First-principles data

formula, space group, case, method, remark, result, measured
P-gold(I) bromide, -, -, r2SCAN+D3(BJ), doubtful: it includes the strain energy of another functional's geometry, formation energy per atom -0.25 eV per atom, "formation enthalpy = -14 kJ/mol, or -0.07255 eV/atom (powder, 298.15 K, evaluated thermochemical table)"
CdInAlSe4, -, "2D form, using the CdInAlS4 cell parameters", TPSS, doubtful, valence band maximum below the vacuum level 4.58 eV, -
hcp Hf, P63/mmc, +0.75% biaxial strain in the (10-10) plane, PBEsol, -, frequency of the lowest Γ-point optical mode (negative values denote imaginary frequencies) 78.14 1/cm, -
WVSeTe3, P3m1, "+2.4% biaxial strain in the (0001) plane, other dimensions held", r2SCAN, -, magnetic moment per atom 0.17 Bohr magnetons per atom, -
Mn3ZnSSe3, Pm, -, PBE, doubtful, average electron effective mass 2.04 m_e, -
aluminum thiophosphate (AlPS4), I222, (001) plane strained biaxially by +1.6%, MACE-MPA-0+D3(BJ) (machine-learned potential), doubtful: it relaxed to a cell whose proportions differ from the given one's by over 8%; without LO-TO splitting, highest Γ-point phonon frequency 565 1/cm, -
VCo4Ni3Al18, Cm, -, PBE, -, a-axis length 12.27 Å; unit cell dimension b 4.053 Å; c-axis length 15.52 Å; β (conventional cell) 106.0 deg, -
Sc2AgCuCl8, P-4, +1.5% biaxial strain in the (110) plane, PBE, doubtful, directionally averaged hole effective mass (harmonic mean) 6.088 m_e, -
Ge2Bi2S2Te3, Cm, -, PET-OMat-S (machine-learned potential), -, formation energy per atom -0.12 eV per atom, -
IrPtSi2, Pmn21, +1% uniaxial strain along [100], PET-OMAD-S (machine-learned potential), -, E(ε) − E(0) 0.584 meV per atom; longitudinal stress in uniaxial tension (+) or compression (−) 1.314 GPa, -
AgGaSeTe, P4/mmm, -, PBE, -, average DOS within approximately ±0.2 eV of the Fermi level 0.439 states/eV per atom; average Fermi velocity 7.941 10⁵ m/s, -
LiAgCuSe2, C2/m, -, PBE, -, mean atomic volume 23.3 Å3/atom, -
Ge2Si, Imm2, pressure: 4 GPa, LDA, -, directionally averaged hole effective mass (harmonic mean) 0.149 m_e, -
ZrSnTe4, P-4m2, -, LAK, -, average DOS within approximately ±0.2 eV of the Fermi level 0.429 states/eV per atom, -
In2Ge2O5, P-3m1, -, rVV10, -, formation energy per atom -1.22 eV per atom, -
CaCu5-type YNi5, -, (0001) plane strained biaxially by +1%, WC, -, magnetic moment per atom 0.23 Bohr magnetons per atom, -
Al2Cu, Immm, -, PBE, -, a-axis length 2.796 Å; unit cell dimension b 3.794 Å; c-axis length 8.328 Å; density ρ 4.417 g/cc; average nearest-neighbor distance ⟨d_NN⟩ 2.703 Å, "Al2Cu (θ, tetragonal, I4/mcm): density = 4.34 g/cm³"
CaFCl, P6_3/mmc, (11-20) plane strained biaxially by -1%, PBE, -, strain component in the direction normal to (11-20) 0.989 %, -
FeCoPtNi5, P4/mmm, +1.2% [110] uniaxial strain, PBE, -, mean atomic volume 11.7 Å3/atom, -
AuPdIn, F-43m, -, RPBE, -, formation energy per atom -0.16 eV per atom, -
TiNbRuAl, F-43m, pressure: 5 GPa, MACE-MPA-0 (machine-learned potential), -, mean atomic volume 15.6 Å3/atom, -
ordered Ga0.25Al0.75N, Pm, -, PBEsol, -, average electron effective mass 0.27 m_e, -
NiAg3, Cmmm, -, EAM (force field), -, frequency of the lowest Γ-point optical mode (negative values denote imaginary frequencies) 58.10 1/cm, -
NiAg, R-3m, +1.5% [0001] uniaxial strain, PBEsol, -, a-axis length 2.680 Å; c-axis length 13.15 Å; density ρ 10.14 g/cc; average nearest-neighbor distance ⟨d_NN⟩ 2.680 Å; minimum distance from Ni to its nearest neighbors 2.680 Å; longest center-to-vertex distance in the Ni coordination polyhedron 2.683 Å, -